Calculated properties

YOsGa2 in P63/mmc by r2SCAN -> enthalpy of formation -0.4 eV per atom
RbAgS in P-6m2 by r2SCAN+rVV10 -> enthalpy of formation -0.8 eV per atom
AlPO4 in P63 by r2SCAN -> enthalpy of formation -2.8 eV per atom; vs observed: AlPO4 (P3221): formation enthalpy = -1734 kJ/mol (298.15 K, HF solution calorimetry of Juza et al.)
V(OH)2 in C2/m by r2SCAN+rVV10 -> enthalpy of formation -1.6 eV per atom
Pb2HgCrO6 in P-1, spin polarisation off by r2SCAN -> enthalpy of formation -1.4 eV per atom
CrN in P63/mmc by PBE -> enthalpy of formation -0.5 eV per atom; vs observed: CrN (fcc, Fm-3m): formation enthalpy = -123.5 kJ/mol (298 K)
FeZnSb in F-43m by r2SCAN -> enthalpy of formation 0.1 eV per atom
Sr2BiFeO6 in C2/m by r2SCAN -> enthalpy of formation -2.1 eV per atom
Rh2O3(II)-type Fe2O3 in Pbcn by r2SCAN+U+rVV10 -> enthalpy of formation -1.7 eV per atom; vs observed: Fe2O3 (α, R-3c): formation enthalpy = -824.2 kJ/mol (298 K)
GdZnSn2 in P4/nmm by r2SCAN -> enthalpy of formation -0.5 eV per atom
La2ZnGe in Amm2 by r2SCAN -> enthalpy of formation -0.7 eV per atom
Cr3F7 in P2/c by r2SCAN+U -> enthalpy of formation -2.8 eV per atom